Simulation summary

Task: estimate the revPBE result for ZrTi2NbN4 (No. 99).
Answer: atomic volume 10.8 Å^3/atom

Q: What does PET-OMat-S (machine-learned potential) give for rock-salt BaS (Fm-3m) (-0.75% biaxial strain in the (111) plane)?
A: The atomic volume is 33.4 Å^3/atom.
Measurements on unstrained BaS (Fm-3m) find a volume of 32.58 Å³/atom (diffraction).

Task: estimate the MACE-MPA-0 (machine-learned potential) result for rocksalt ScP (No. 225).
Answer: atomic volume 18.7 Å^3/atom
In experiments on ScP (Fm-3m), the volume is 18.74 Å³/atom (diffraction).

Task: estimate the PBEsol result for SrMg3O4 (No. 221).
Answer: atomic volume 11.9 Å^3/atom

Q: What does PBE give for B1 NbC?
A: The atomic volume is 11.3 Å^3/atom.
Experiment gives it a volume of 11.16 Å³/atom (diffraction).

Q: What does vdW-DF-cx give for ordered Ta0.5Nb0.5C (No. 123)?
A: The atomic volume is 11.1 Å^3/atom.

Task: estimate the PET-MAD-S 1.6 (machine-learned potential) result for Hf2TiN3 (P-3m1).
Answer: atomic volume 11.0 Å^3/atom

Q: What does PET-OMAD-S+D3(BJ) (machine-learned potential) give for Ga2AlNAs2 (No. 119) (+2% biaxial strain in the (001) plane)?
A: The atomic volume is 18.2 Å^3/atom.

Task: estimate the SCAN result for Hf (Fm-3m).
Answer: atomic volume 21.7 Å^3/atom
As measured, Hf (P63/mmc) has a volume of 22.38 Å³/atom (diffraction).

Q: What does PET-OMAD-S (machine-learned potential) give for InGa2As3 (No. 119)?
A: The atomic volume is 24.5 Å^3/atom.

Task: estimate the r2SCAN result for β-tin Si.
Answer: atomic volume 15.2 Å^3/atom
Experiment gives Si (Fd-3m) a volume of 20.02 Å³/atom (diffraction).

Q: What does PBEsol give for L21 ScPt2Sn?
A: The atomic volume is 17.4 Å^3/atom.
Measurements on ScPt2Sn (Fm-3m) find a volume of 17.28 Å³/atom (diffraction).